compound, space group, system, method, remark, result, experiment
Co2LaMgSb2, "P-3m1, no. 164", -, DFT-PBEsol, -, density of states within about 0.2 eV of the Fermi level 0.659 states/eV per atom; shear modulus (Hill average) 54.33 GPa; Young's modulus (Hill average) 137.6 GPa; elastic constant C11 187.0 GPa; elastic constant C12 56.88 GPa; elastic constant C13 67.56 GPa, -
As2B5N2P, "R3m, no. 160", -, OFR2, doubtful: the gap is so narrow that the bands may be crossed or inverted, calculated band gap 0.10 eV, -
Ag7Bi3, "C2/m, no. 12", -, DFT (LDA), doubtful: it includes the strain energy of another functional's geometry, formation energy 0.15 eV per atom, -
CoO6Pb2Te, "R-3, no. 148", +2.4% uniaxial strain along [0001], PET-OMat-S (machine-learned potential), -, "energy relative to the unstrained cell 3.366 meV/atom; uniaxial stress, positive in tension 3.267 GPa", -
carbon bisulfide (CS2), "P42/mnm, no. 136", at 2 GPa, r2SCAN+D3(BJ), without LO-TO splitting, highest zone-center phonon frequency 1543 cm⁻¹, CS2 (Cmce) at ambient pressure: highest zone-centre phonon 1530 cm⁻¹ (ATR infrared)
NpRu2Si2, "I4/mmm, no. 139", -, DFT-r2SCAN, -, density of states within about 0.2 eV of the Fermi level 0.470 states/eV per atom; spin polarisation near the Fermi level 14.78 %; largest spin moment on one atom 3.639 μB, ordered moment 1.5 μB (for Np)
Ga5RhU, "P4/mmm, no. 123", -, MACE-MPA-0 (machine-learned potential), -, lowest optical phonon at the zone centre (negative if imaginary) 99.02 cm⁻¹, -
MgN5Ti4, "Immm, no. 71", -, DFT-HSE06, -, formation energy -1.69 eV per atom, -
CsLi2RbSSe, "Amm2, no. 38", -, DFT-HSE06, doubtful, hole mass (harmonic mean over directions) 1.338 m_e, -
Ag2HfRb2Te4, "C2/m, no. 12", "+2% biaxial strain in the (001) plane, other dimensions held", DFT-HSE06, -, calculated smallest direct gap 0.595 eV, -
Au2Cu3Ga2Ni, "Amm2, no. 38", -, DFT-PBEsol, -, density of states within about 0.2 eV of the Fermi level 0.356 states/eV per atom; shear modulus (Hill average) 34.58 GPa; Young's modulus (Hill average) 96.70 GPa; Poisson's ratio (Hill average) 0.398; longitudinal speed of sound in a polycrystal 4.124 km/s; transverse speed of sound in a polycrystal 1.696 km/s, -
Pt6GaSn, Fm-3m, at 6 GPa, DFT-HSE06, -, density of states within about 0.2 eV of the Fermi level 0.350 states/eV per atom, -
HfPtNi2Al4, R3m, -, DFT-r2SCAN, -, volume 14.6 Å³ per atom, -
Ge8V3W, "Immm, no. 71", -, DFT-r2SCAN, -, density 8.686 g/cm³; mean distance to the nearest neighbour 2.641 Å; lattice constant a 4.635 Å; lattice constant b 8.171 Å; lattice constant c 9.264 Å; mean distance from the W site to its 10 nearest neighbours 2.704 Å, -
Ag9Al5Cd, "R3, no. 146", -, DFT-r2SCAN, -, calculated band gap 0.00 eV, -
Ti2Ag3, Cmcm, -, EAM (force field), -, volume 17.6 Å³ per atom, -
MgBe3Ge4P8, C2, -0.75% biaxial strain in the (001) plane, DFT-PBEsol, -, volume 18.2 Å³ per atom, -
C4CrTiV2, "R3m, no. 160", "+1.5% biaxial strain in the (0001) plane, other dimensions held", PET-OMat-S (machine-learned potential), -, "energy relative to the unstrained cell 7.919 meV/atom; mean in-plane stress, positive in tension 8.915 GPa", -
Hf2Ni4ZnGa, P-31m, -, DFT-r2SCAN, -, formation energy -0.53 eV per atom, -
InNb6Ti, "Amm2, no. 38", at 6 GPa, DFT-r2SCAN, -, longest distance from Ti to its first shell of neighbours 3.407 Å; change in volume -3.546 %, -
BaCo4InO7, "F-43m, no. 216", -, DFT-r2SCAN, -, largest spin moment on one atom 2.697 μB, -
C14H14NiO16, P-1, -, DFT-HSE06, doubtful, hole mass (harmonic mean over directions) 4.594 m_e, -
K3Mg2F7, I4/mmm, -2% biaxial strain in the (001) plane, PET-OMAD-S (machine-learned potential), -, "energy relative to the unstrained cell 4.632 meV/atom; mean in-plane stress, positive in tension -2.791 GPa", -
Ta2NbW5, Cmmm, -, PET-MAD-S 1.6 (machine-learned potential), -, volume 16.7 Å³ per atom, -